La6In2C [Fm-3m, No. 225] by r²SCAN => enthalpy of formation -0.5 eV per atom
YFe2B2C [I4/mmm, No. 139] by r2SCAN with spin–orbit coupling => orbital magnetic moment of iron with spins along c 0.041 μB, μ_orb of Fe (spins ∥ a) 0.060 μB
monoclinic La2Ti2O7, at the r2SCAN geometry by evGW0 => calculated direct band gap 5.08 eV [measured: optical gap 4.0 eV]
Ba3V2O8 [R-3m, No. 166], at the r2SCAN geometry by G₀W₀@r2SCAN, plus r2SCAN's shift by spin-orbit coupling => calculated energy gap 5.9 eV [measured: optical gap 3.57 eV (powder, diffuse reflectance edge)]
SnAs4Te7 [P-3m1, No. 164] by GW (G₀W₀@HSE06) => calculated energy gap 0.4 eV
CsAu(SO4)2 [P21/c, No. 14] by r²SCAN => zz component of the Au electric-field-gradient tensor in its principal axis system 2.32 ×10²¹ V/m², electric field gradient asymmetry η at the gold nucleus 0.71
BaAu2Bi2 [I4/mmm], 197Au Mössbauer spectrum by r2SCAN+rVV10 => quadrupolar splitting for Au -2.59 mm/s, zz component of the Au electric-field-gradient tensor in its principal axis system -24.5 ×10²¹ V/m², electric field gradient asymmetry η at the gold nucleus 0.00
Sr2(SO3)(SO4) [Cm, No. 8], T/K = 300 by r²SCAN => lattice heat conductivity 2.3 W m-1 K-1, lattice thermal conductivity without isotope scattering 2.3 W m-1 K-1, lattice thermal conductivity at a crystallite size of 100 nm 1.8 W m-1 K-1, lattice thermal diffusivity 1.2 mm²/s, mode-heat-capacity-weighted average anharmonic linewidth as a percentage of frequency 2.9
YVO4 [Cmcm, No. 63], Nd dopant on an Y site by r2SCAN with HSE06 band edges (remark: further charges may be stable; 4f levels left out) => transition level ε(+2/0) measured from the VBM 0.75 eV, transition level ε(+2/0) measured down from the CBM 4.13 eV
Rb2TcCl6 [I4/mmm, No. 139] by r2SCAN with spin–orbit coupling => orbital magnetic moment of technetium with spins along c -0.019 μB, μ_orb of Tc (spins ∥ a) -0.019 μB
fluorite-type FeSi2 by r2SCAN with spin–orbit coupling => orbital moment μL of Fe with magnetisation parallel to [1 1 −1] 0.033 μB, orbital moment μL of Fe with magnetisation parallel to [1 −1 0] 0.033 μB
Sr2Pd3AuGa4 [P-4m2, No. 115], Mössbauer signal from 197Au nuclei by r²SCAN => quadrupolar splitting for Au 1.92 mm/s, zz component of the Au electric-field-gradient tensor in its principal axis system 18.1 ×10²¹ V/m², electric field gradient asymmetry η at the gold nucleus 0.00
VCrRhIr [Pmmm, No. 47], Mössbauer signal from 193Ir nuclei by r²SCAN => quadrupolar splitting for Ir 1.61 mm/s, zz component of the Ir electric-field-gradient tensor in its principal axis system 10.4 ×10²¹ V/m², electric field gradient asymmetry η at the iridium nucleus 0.15
Ca3AsP [P21/c], electrons by HSE06 with spin–orbit coupling => peak τ-scaled power factor σS²/τ at 900 K 18 ×10¹⁰ W/(m K² s)
K2NpIr3O12 [R-3m] by r²SCAN => electric field gradient asymmetry η at the potassium nucleus 0.08, zz component of the Ir electric-field-gradient tensor in its principal axis system 30.4 ×10²¹ V/m², electric field gradient asymmetry η at the iridium nucleus 0.54
Ti2TaMo [F-43m, No. 216] by r²SCAN => second-order elastic constant C44 31.7 GPa
Ca8Zn2In [Imm2] by r²SCAN => zz component of the Zn electric-field-gradient tensor in its principal axis system 1.13 ×10²¹ V/m², electric field gradient asymmetry η at the zinc nucleus 0.80, absolute value of the nuclear quadrupole coupling constant of zinc 3.34 MHz, highest pure quadrupole resonance frequency of zinc 0.915 MHz, zz component of the In electric-field-gradient tensor in its principal axis system -7.10 ×10²¹ V/m², electric field gradient asymmetry η at the indium nucleus 0.08
Ni3Pd [I4/mmm, No. 139] by r²SCAN => universal elastic anisotropy index 0.58
Ba5ReN5 [C2/m] by r2SCAN+rVV10 => enthalpy of formation -0.9 eV per atom
Ba2AuGa3Sn4 [P-4m2, No. 115] by r²SCAN => absolute value of the nuclear quadrupole coupling constant of gold 87.5 MHz, highest pure quadrupole resonance frequency of gold 43.8 MHz
YAuSnSe3 [Pnma, No. 62], Mössbauer signal from 197Au nuclei by r2SCAN+rVV10 => quadrupolar splitting for Au -3.65 mm/s, zz component of the Au electric-field-gradient tensor in its principal axis system -33.9 ×10²¹ V/m², electric field gradient asymmetry η at the gold nucleus 0.29
KAgHgSe2 [C2/m] by r2SCAN+rVV10 => zz component of the Hg electric-field-gradient tensor in its principal axis system 47.4 ×10²¹ V/m², electric field gradient asymmetry η at the mercury nucleus 0.35, absolute value of the nuclear quadrupole coupling constant of mercury 443 MHz, highest pure quadrupole resonance frequency of mercury 226 MHz
CsTeF5 [Pnma], electrons by HSE06 with spin–orbit coupling => thermoelectric power (TEP) at 300 K with doping of 1e+21 per cubic centimetre -33 μV/K
Rb2LiAmCl6 [Fm-3m, No. 225] by r2SCAN+rVV10 => saturation magnetization 0.25 T
2D heterostructure GaS/BiTeBr by r2SCAN+rVV10 with HSE06 band edges => conduction band discontinuity ΔEc (positive if higher in GaS) 2.164 eV
alpha-V2O5 by optB88-vdW => enthalpy of formation -2.5 eV per atom [measured: formation enthalpy -1551 kJ/mol (powder, 298 K, standard enthalpy quoted from the CRC Handbook)]
Ni2GeP [Pbcm, No. 57] by r²SCAN => position of the lowest plasmon resonance 19.80 eV
NbRuPdPt [Pmmm, No. 47] by r²SCAN => zz component of the Pt electric-field-gradient tensor in its principal axis system 7.25 ×10²¹ V/m², electric field gradient asymmetry η at the platinum nucleus 0.41
SrHg2 [P6/mmm, No. 191] by r²SCAN => daylight transmission at 10 nm thickness 48 %
Ti2SnO6 [P-31m], Ti vacancy by HSE (remark: further charges may be stable) => transition level ε(+2/+1) measured from the VBM 0.18 eV, transition level ε(+2/+1) measured down from the CBM 3.29 eV
Zr3CoIr [C2/m, No. 12] by r²SCAN => zz component of the Ir electric-field-gradient tensor in its principal axis system 19.5 ×10²¹ V/m², electric field gradient asymmetry η at the iridium nucleus 0.33
Ba4La3F17 [P1], Ba vacancy, site 1a at 0.04 0.63 0.79 by HSE => transition level ε(0/-1) measured from the VBM 0.64 eV, transition level ε(0/-1) measured down from the CBM 7.64 eV